DFT results

| Formula | Space group | System | Theory | Result | expt. |
|---|---|---|---|---|---|
| RuNiCu | Imm2 | at p = 7.5 GPa | rev-vdW-DF2 | electronic density of states near the Fermi level (within about 0.2 eV) 1.479 states/eV per atom; ⟨v_F⟩ 2.080 10⁵ m/s | - |
| Zr₂W₃TiC₆ | P4mm | under biaxial strain of +1% in the (100) plane | r²SCAN | calculated VBM–CBM gap 0.00 eV | - |
| In₂Al₅As₄Sb₃ | R3m | uniaxial strain ∥ [0001]: +1.5%, transverse dimensions constant | r²SCAN | average distance from each atom to its closest neighbor 2.558 Å; shortest Sb–neighbor distance in the first coordination shell 2.640 Å; longest Sb–X distance (X = first-shell neighbor) 2.841 Å | - |
| Hf2NbSe3Te3 | P3m1 | +2% biaxial strain in the (0001) plane, other dimensions held | LAK | electronic density of states near the Fermi level (within about 0.2 eV) 0.426 states/eV per atom | - |
| MnCo5Ga2 | I4/mmm | -1% biaxial strain in the (110) plane | r²SCAN | total magnetic moment per atom 1.30 Bohr magnetons per atom | - |
| RbNiO₆I | P312 | at p = 6 GPa | TASK | median optical excitation energy 4.700 eV | - |
| Sr₃PbO₄ | Pm3̄m | keeping the Sr₃CaO₄ lattice | GGA-PBEsol | Poisson's ratio (Hill) 0.286; polycrystalline longitudinal sound velocity 5.395 km/s; speed of sound (shear waves, polycrystal) 2.951 km/s; Debye temperature from elastic constants 387.4 K | - |
| delafossite copper indium oxide | R3̄m | [11̄00] axis strained uniaxially by -1.5% | GGA-PBEsol | volume 13.6 Å³/atom | unstrained CuInO2 (R-3m): volume = 13.60 Å³/atom (diffraction) |
| Ba₂CdF₆ | I4/mmm | - | vdW-DF2 | formation energy per atom -3.80 eV atom⁻¹ | - |
| ordered SnSe₀.₅Te₀.₅ | Pmn2₁ | - | evGW0@PBEsol | calculated VBM–CBM gap 0.66 eV | - |
| TlMgBiI₆ | P312 | - | GGA-PBEsol | isotropic shear modulus μ (Hill approximation) 5.56 GPa; Young's modulus E in the Hill approximation 14.85 GPa; C11 28.09 GPa; C12 15.57 GPa; C13 11.07 GPa | - |
| La6Al2NO | Fm-3m | - | r²SCAN | volume 26.0 Å³/atom | - |
| Li₂MgY₃S₆ | C2/m | - | DFT-LDA | electronic density of states near the Fermi level (within about 0.4 eV) 0.234 states/eV per atom | - |
| WSeTe | P-3m1 | C2/m order with 10% unlike pairs | r2SCAN+D3(BJ) | volume 22.9 Å³/atom | - |
| Cr₈N | P4₂/mnm | keeping the V₈N lattice | r²SCAN | C33 321.8 GPa; C44 79.50 GPa; Poisson's ratio (Hill) 0.246; polycrystalline longitudinal sound velocity 6.441 km/s; speed of sound (shear waves, polycrystal) 3.740 km/s; Debye temperature from elastic constants 534.2 K | - |
| silver gallium telluride | P4̄m2 | - | r²SCAN | a-axis lattice constant 4.336 Å; lattice parameter c 6.531 Å; ρ_calc 5.853 g/cm³; average distance from each atom to its closest neighbor 2.691 Å | AgGaTe2 (chalcopyrite, I-42d): density = 6.05 g/cm³ (X-ray) |
| C₆H₈Br₂N₂Ni | P2/c | keeping the C₆H₈Cl₂N₂Ni lattice | r2SCAN+rVV10 | effective mass of electrons 1.81 m_e | - |
| ordered Al₀.₅Ga₀.₅ | R3̄m | under biaxial strain of -0.5% in the (0001) plane | HSE | calculated VBM–CBM gap 0.00 eV | - |
| MgBi₂O₆ | P4₂/mnm | - | SCAN | calculated VBM–CBM gap 0.00 eV | band gap = 1.61 eV (trirutile) |
| MgTe | P42/mnm | -1% uniaxial strain along [100] | GGA-PBEsol | E_onset (α = 10 μm⁻¹) 3.299 eV; optical reflectance for 589 nm light 21.06 %; refractive index at a wavelength of 589 nm 2.696; extinction coefficient at 589 nm 0.000; refractive index at a wavelength of 193 nm 1.415; extinction coefficient at 193 nm 2.324 | - |
| Cd₃SeTe₂ | I4̄m2 | - | GGA-PBEsol | volume 32.1 Å³/atom | - |
| PtAu₂AgIn₂ | R3m | at p = 4.5 GPa | HSE | electronic density of states near the Fermi level (within about 0.2 eV) 0.306 states/eV per atom | - |
| L12 Ni₃Sn | Pm3̄m | - | TM | electronic density of states near the Fermi level (within about 0.2 eV) 0.695 states/eV per atom; ⟨v_F⟩ 1.475 10⁵ m/s | - |
| SnSi₅C₆ | P4̄m2 | - | GGA-PBEsol | calculated VBM–CBM gap 1.02 eV | - |